Calculated properties

pyrochlore lanthanum zirconate
functional: an estimate of Ce³⁺'s light (r2SCAN+U ΔSCF and a learned potential's force constants)
estimated Stokes shift of the Ce³⁺ emission: 0.14 eV
estimated spectral width of each of the two luminescence bands of trivalent cerium at 300 K: 154 meV

Sr2ZnO3 (C2/c, monoclinic)
functional: an estimate of Ce³⁺'s light (PBEsol ΔSCF and a learned potential's force constants)
estimated Stokes shift of the Ce³⁺ emission: 0.53 eV
estimated spectral width of each of the two luminescence bands of trivalent cerium at 300 K: 294 meV

Sr2CaAlO4F (Fmmm, orthorhombic)
functional: an estimate of Ce³⁺'s light (r2SCAN+U ΔSCF and a learned potential's force constants)
estimated Stokes shift of the Ce³⁺ emission: 0.18 eV
estimated spectral width of each of the two luminescence bands of trivalent cerium at 300 K: 170 meV

CaAlO(BO3) (Ccc2, orthorhombic)
functional: an estimate of Ce³⁺'s light (r2SCAN+U ΔSCF and a learned potential's force constants)
estimated Stokes shift of the Ce³⁺ emission: 0.23 eV
estimated spectral width of each of the two luminescence bands of trivalent cerium at 300 K: 196 meV

Ca2Mg(PO4)2·2H2O (P-1)
functional: an estimate of Ce³⁺'s light (r2SCAN+U ΔSCF and a learned potential's force constants)
estimated Stokes shift of the Ce³⁺ emission: 0.27 eV
estimated spectral width of each of the two luminescence bands of trivalent cerium at 300 K: 212 meV

CaAl2Se4 (Fddd)
functional: an estimate of Ce³⁺'s light (r2SCAN+U ΔSCF and a learned potential's force constants)
estimated Stokes shift of the Ce³⁺ emission: 0.07 eV
estimated spectral width of each of the two luminescence bands of trivalent cerium at 300 K: 102 meV

Lu3Al5O12 (Ia-3d)
functional: an estimate of Ce³⁺'s light (r2SCAN+U ΔSCF and a learned potential's force constants)
estimated Stokes shift of the Ce³⁺ emission: 0.23 eV
estimated spectral width of each of the two luminescence bands of trivalent cerium at 300 K: 207 meV

Sr4Al6O13 (I-43m, cubic)
functional: an estimate of Ce³⁺'s light (r2SCAN+U ΔSCF and a learned potential's force constants)
estimated Stokes shift of the Ce³⁺ emission: 0.72 eV
estimated spectral width of each of the two luminescence bands of trivalent cerium at 300 K: 332 meV

Ca2SiB2O7 (P-421m)
functional: an estimate of Ce³⁺'s light (r2SCAN+U ΔSCF and a learned potential's force constants)
estimated Stokes shift of the Ce³⁺ emission: 0.10 eV
estimated spectral width of each of the two luminescence bands of trivalent cerium at 300 K: 138 meV

Cs4SrH6 (R-3c, rhombohedral)
functional: an estimate of Ce³⁺'s light (PBEsol ΔSCF and a learned potential's force constants)
estimated Stokes shift of the Ce³⁺ emission: 0.44 eV
estimated spectral width of each of the two luminescence bands of trivalent cerium at 300 K: 361 meV

CaGd4O7 (P-1, triclinic)
functional: an estimate of Ce³⁺'s light (PBEsol ΔSCF and a learned potential's force constants)
estimated Stokes shift of the Ce³⁺ emission: 0.31 eV
estimated spectral width of each of the two luminescence bands of trivalent cerium at 300 K: 233 meV

Sr3Sc4O9 (R3, rhombohedral)
functional: an estimate of Ce³⁺'s light (r2SCAN+U ΔSCF and a learned potential's force constants)
estimated Stokes shift of the Ce³⁺ emission: 0.62 eV
estimated spectral width of each of the two luminescence bands of trivalent cerium at 300 K: 330 meV

Na2TlGdCl6 (P21, monoclinic)
functional: an estimate of Ce³⁺'s light (r2SCAN+U ΔSCF and a learned potential's force constants)
estimated Stokes shift of the Ce³⁺ emission: 0.14 eV
estimated spectral width of each of the two luminescence bands of trivalent cerium at 300 K: 145 meV

K3GdI6 (P21/c, monoclinic)
functional: an estimate of Ce³⁺'s light (r2SCAN+U ΔSCF and a learned potential's force constants)
estimated Stokes shift of the Ce³⁺ emission: 0.09 eV
estimated spectral width of each of the two luminescence bands of trivalent cerium at 300 K: 116 meV

Ca6HfO8 (Fm-3m, cubic)
functional: an estimate of Ce³⁺'s light (r2SCAN+U ΔSCF and a learned potential's force constants)
estimated Stokes shift of the Ce³⁺ emission: 0.29 eV
estimated spectral width of each of the two luminescence bands of trivalent cerium at 300 K: 225 meV

calcium hydroxide (P21/c, monoclinic)
functional: an estimate of Ce³⁺'s light (r2SCAN+U ΔSCF and a learned potential's force constants)
estimated Stokes shift of the Ce³⁺ emission: 0.36 eV
estimated spectral width of each of the two luminescence bands of trivalent cerium at 300 K: 257 meV